1. ZrTa4C5 [C2/m]: r2SCAN density of states within about 0.4 eV of the Fermi energy 0.275 states/eV per atom
2. Si2GeC [P1], neutral carbon antisite on the silicon site (site 4 of 6), 36-atom cell: PW91 density of states within about 0.4 eV of the Fermi energy 0.077 states/eV per atom
3. Ti-Cu compound Ti2Cu [I4/mmm], hafnium atom occupying a titanium lattice site, 1 in 18: PBEsol density of states within about 0.4 eV of the Fermi energy 0.765 states/eV per atom
4. MoB (molybdenum boride) [C2/c], manganese atom occupying a molybdenum lattice site, 1 in 14: PBEsol density of states within about 0.4 eV of the Fermi energy 0.451 states/eV per atom, spin polarisation of the electronic states near the Fermi level 1.59 %, total magnetization of the cell 2.083 μB, largest single-site spin moment (m_max) 1.990 μB
5. Ni [Fm-3m]: r2SCAN density of states within about 0.4 eV of the Fermi energy 1.204 states/eV per atom, spin polarisation of the electronic states near the Fermi level -77.30 %, largest single-site spin moment (m_max) 0.737 μB [experimental value: ordered moment = 0.62 μB (for Ni, neutron scattering)]
6. rock-salt ZrN, carbon atom occupying a nitrogen lattice site, 1 in 16: r2SCAN density of states within about 0.4 eV of the Fermi energy 0.310 states/eV per atom
7. TiNiSi2 [P4/mmm]: PBE density of states within about 0.4 eV of the Fermi energy 0.526 states/eV per atom
8. Zr2CS MAX phase [P6_3/mmc], nitrogen atom occupying a sulfur lattice site, 25% N: rSCAN (remark: doubtful: the average over energy may be far from the value at the Fermi level itself, and can even change the other way) density of states within about 0.4 eV of the Fermi energy 0.223 states/eV per atom
9. SrCaVTaO6 [Pmmm]: r2SCAN density of states within about 0.4 eV of the Fermi energy 0.157 states/eV per atom, spin polarisation of the electronic states near the Fermi level 95.64 %, largest single-site spin moment (m_max) 1.750 μB
10. RuIr [P-6m2], neutral Ir-on-Ru antisite, 36-atom cell: LDA density of states within about 0.4 eV of the Fermi energy 0.933 states/eV per atom
11. Cu3Se2 (copper selenide) [Cm], lithium atom occupying a copper lattice site (7-fold site), 1 in 18: optB88-vdW density of states within about 0.4 eV of the Fermi energy 0.551 states/eV per atom
12. NbWMo2S8 (niobium tungsten molybdenum sulfide) [P3m1], neutral vacancy on the sulfur sublattice (site 5 of 8), 36-atom cell: PBE+D3(BJ) (remark: doubtful) density of states within about 0.4 eV of the Fermi energy 0.237 states/eV per atom
13. MoSi2-type Hf2Cu, neutral hafnium antisite on the copper site, under -0.8% of biaxial strain in the (001) plane, 27-atom cell: LDA density of states within about 0.4 eV of the Fermi energy 0.787 states/eV per atom
14. orthorhombic PdSe2 [Pbca], neutral Li interstitial, 24-atom cell: rVV10 density of states within about 0.4 eV of the Fermi energy 0.582 states/eV per atom
15. Mg2LuB6 (magnesium lutetium boride) [Cmmm]: PBEsol density of states within about 0.4 eV of the Fermi energy 0.194 states/eV per atom
16. ordered Zr0.5Ti1.5NbN3 [P4/mmm]: LDA density of states within about 0.4 eV of the Fermi energy 0.415 states/eV per atom